BaSr7Mn3Ti5O24 (Cm); r2SCAN+U shifted to the HSE06 gap; refractive index at long wavelengths: 2.35; electronic permittivity: 5.50; refractive index at 589 nm: 2.52; birefringence at long wavelengths: 0.035; birefringence at 589 nm: 0.099; onset of direct absorption at 1 per μm: 2.39 eV
CaNiP2O7 (P21/c); r2SCAN+U; volume: 11.5 Å³/atom; vs measured: CaNiP2O7 (P-1): volume 11.32 Å³/atom (diffraction)
Ca2Zn3Al (P63/mmc); DFT-r2SCAN; energy of formation: -0.33 eV/atom
HfZrPd2 (Amm2); DFT-r2SCAN; plasma frequency: 3.51 eV; rms Fermi velocity: 4.19 ×10⁵ m/s; resistivity times mean free path: 17.8 ×10⁻¹⁶ Ω m²; lowest plasma frequency: 3.32 eV; highest plasma frequency: 3.78 eV; resistivity times mean free path along best axis: 15.2 ×10⁻¹⁶ Ω m²
LaRhS<sub>3</sub> (#62); DFT-r2SCAN; hole mass (along b): 0.73 m_e; hole mass (along c): 1.9 m_e; hole mass (along a): 2.9 m_e
Zr2Si (P-62m); DFT-r2SCAN; nearest neighbours (Zr–Si): 2.67 Å
Bi<sub>3</sub>W<sub>2</sub>SbO<sub>12</sub> (#1); DFT-r2SCAN; bulk over shear modulus: 1.24; longitudinal sound speed: 3.63 km/s; transverse sound speed: 2.26 km/s; mean sound speed: 2.49 km/s; Debye temperature: 309 K; minimum lattice thermal conductivity: 0.78 W/(m K)
CH<sub>4</sub>LiO<sub>3</sub>P (#14); r2SCAN+rVV10; elastic constant (C11): 31.8 GPa; elastic constant (C12): 12.8 GPa; elastic constant (C13): 9.0 GPa; elastic constant (C22): 44.3 GPa; elastic constant (C23): 18.7 GPa; elastic constant (C33): 30.9 GPa
CsCl-type GdCu; DFT-r2SCAN; net moment: 0.00 μB/atom
La<sub>4</sub>Bi<sub>2</sub>SbP (#10); r2SCAN+rVV10; plasma frequency: 1.05 eV; rms Fermi velocity: 3.94 ×10⁵ m/s; resistivity times mean free path: 186 ×10⁻¹⁶ Ω m²; lowest plasma frequency: 0.98 eV; highest plasma frequency: 1.14 eV; resistivity times mean free path along best axis: 165 ×10⁻¹⁶ Ω m²
Nb<sub>6</sub>RhPd (#139); DFT-r2SCAN; mean Bader basin volume (Nb): 16.2 Å³; mean Bader basin volume (Rh): 20.3 Å³; mean Bader basin volume (Pd): 19.3 Å³
Ti8Mo2Mn (C2/m); DFT-r2SCAN; nearest neighbours (Ti–Mo): 2.62 Å; nearest neighbours (Ti–Mn): 2.68 Å